In experiments on Ag2O (Pn-3m), a = 4.72 Å (cubic, 298 K) and the density is 7.143 g/cm³ (cubic, 289.8 K). Calculations on cubic Ag2O (Pn-3m) with DFT (PBEsol) yield a lattice constant a of 4.704 Å, a density of 7.396 g/cm³, a mean distance to the nearest neighbour of 2.037 Å, a shortest distance from Ag to its first shell of neighbours of 2.037 Å and a longest distance from Ag to its first shell of neighbours of 2.037 Å.
With DFT (PBEsol), we obtain for Ga₅In₂As₂Sb₅ (Cm) ((100)-plane biaxial strain: +1%, cell clamped out of plane) a calculated band gap of 0.0 eV.
With DFT-LDA, we obtain for ilmenite-type manganese metastannate (biaxially strained by +3% in the (0001) plane) a calculated band gap of 0.0 eV.
As measured, AlTlO2 (R-3m) has a volume of 14.90 Å³/atom (diffraction). With DFT (PBEsol), we obtain for AlTlO₂ (Fd3̄m) a volume of 16 Å³/atom.
Calculations on NbSi3C4 (P3m1) with PET-MAD-S 1.6 (machine-learned potential) yield a formation energy of -0.1 eV/atom.
Calculations on VHfN₂ (P6̄m2) with DFT (PBE) yield a formation energy of -1.2 eV/atom.
With WC, we obtain for CdPbCs₂Cl₆ (P4/mmm) (biaxially strained by +1% in the (001) plane) a calculated band gap of 1.2 eV.
With CHGNet 0.3.0 (machine-learned potential), we obtain for Ge₃Si₅ (Amm2) (biaxially strained by +4.5% in the (001) plane) (remark: without LO-TO splitting) a highest zone-center phonon of 379 cm-1.